First-principles data

* Ba3LaO4 in Pmn21: r2SCAN meta-GGA Ba 5p orbital occupancy per atom 5.9, band center ε_5p − E$_{VBM}$ of occupied Ba states -13.78 eV, La 5d orbital occupancy per atom 1.3, band center ε_5d − E$_{VBM}$ of occupied La states -4.23 eV, La 4f orbital occupancy per atom 0.2, band center ε_4f − E$_{VBM}$ of occupied La states -3.77 eV
* Cs$_6$AgAu$_2$I$_3$ in C2/m, 197Au Mössbauer spectrum: r2SCAN+rVV10 Au Mössbauer ΔE$_Q$ -0.05 mm/s, electric field gradient V$_{zz}$ at Au -0.48 ×10²¹ V/m², gold electric field gradient (EFG) asymmetry parameter 0.03
* BiNi9TeS8 in P4/mmm: r2SCAN + SOC MAE density -0.43 MJ/m³, MAE -0.097 meV per magnetic atom
* TaVSe$_3$ in C2/m: r2SCAN meta-GGA Neel temperature 92 K
* CaBi$_2$PdO$_6$ in R3: r2SCAN meta-GGA Ca RMS displacement per axis at 298 K 0.084 Å, Bi RMS displacement per axis at 298 K 0.089 Å, Pd RMS displacement per axis at 298 K 0.068 Å, O RMS displacement per axis at 298 K 0.101 Å
* InAlN2 in Pna21: r2SCAN meta-GGA (remark: signs depend on the cell's orientation) SHG coefficient d$_{33}$ -0.11 pm/V
* Pd5AuSi in P4/mmm, 197Au Mössbauer spectrum: r2SCAN meta-GGA Au Mössbauer ΔE$_Q$ 0.36 mm/s, electric field gradient V$_{zz}$ at Au 3.36 ×10²¹ V/m², gold electric field gradient (EFG) asymmetry parameter 0.00
* Tl2MoF6 in P-3m1: r2SCAN + SOC MAE density -3.16 MJ/m³, MAE -3.0 meV per magnetic atom
* BaYFe$_2$O$_5$ in Pmma: r2SCAN meta-GGA Neel temperature 352 K, mean-field transition temperature T$_{MF}$ 598 K, paramagnetic Curie temperature θ$_p$ -535 K, spin-wave bandwidth 81 meV, highest magnon speed 32 km/s, velocity of the slowest spin waves 7.2 km/s; vs experimental value: BaYFe2O5 (P4/mmm): Néel temperature 425 K
* Fr$_2$BiF$_6$ in P-3m1: r2SCAN meta-GGA average volume per atom 21.6 Å³/atom
* YWB$_4$ in Pbam, vacancy on the Y sublattice (VY): HSE06 hybrid DFT trap level E$_t$ − E$_v$ (−2/−3) 0.40 eV, trap depth E$_c$ − E$_t$ (−2/−3) 0.03 eV
* CrMnFeGe in I-4m2: r2SCAN meta-GGA resistivity × MFP, worst axis 26.8 ×10⁻¹⁶ Ω m², current spin polarisation P -43 %